Q: What does r2SCAN give for Sc2AlGaN4 (C2/m, No. 12) (ε_biax = +1.2% in the (001) plane)?
A: The volume per atom is 10.2 Å3/atom.

Task: estimate the PET-OMAD-S (machine-learned potential) result for Na2O (Fm-3m).
Answer: Tr(κ_L)/3 at 300 K 6.778 W m-1 K-1 and Tr(κ_L)/3 at 300 K with zero isotopic mass variance 6.779 W m-1 K-1

Q: What does HSE12 give for MgCd3O4 (P-43m, No. 215) (uniaxial [110] strain of +0.75%)?
A: The volume per atom is 15.0 Å3/atom.

Q: What does PBEsol give for Rb3NaAuICl2 (Pm, No. 6)?
A: The compression modulus is 15 GPa.

Task: estimate the HSE06 result for MnGa4 (Pnnm, No. 58) (remark: not the ground state).
Answer: net magnetic moment μ 0.84 μ_B/atom

Q: What does PET-OMAD-S (machine-learned potential) give for SnPbSi2O8 (Cmmm, No. 65)?
A: The volume per atom is 10.4 Å3/atom.

As measured, Ga2ZnGeN4 (alloy, P63mc) has a band gap of 3.02 eV.
Q: What does B1WC give for Ga2ZnGeN4 (I-4)?
A: The calculated band gap is 2.78 eV.

Q: What does PBEsol give for D022 tantalum trialuminide (under biaxial strain of -1.5% in the (100) plane, other dimensions fixed)?
A: The softest optical mode frequency at q = 0 (negative if unstable) is 171.3 1/cm.

Task: estimate the MACE-MPA-0 (machine-learned potential) result for WMo3Ru4 (P-6m2, No. 187) (remark: without LO-TO splitting).
Answer: highest optical phonon frequency at Γ 167 1/cm

Task: estimate the r2SCAN+D3(BJ) result for SrCa2SSe2 (Immm) (-2.4% biaxial strain in the (001) plane).
Answer: calculated band gap 2.35 eV

Task: estimate the LDA result for RbKZn2Bi2 (P-3m1, No. 164).
Answer: softest optical mode frequency at q = 0 (negative if unstable) 30.64 1/cm

Task: estimate the MACE-MPA-0 (machine-learned potential) result for Y2SbSe (P4/mmm, No. 123).
Answer: volume per atom 27.2 Å3/atom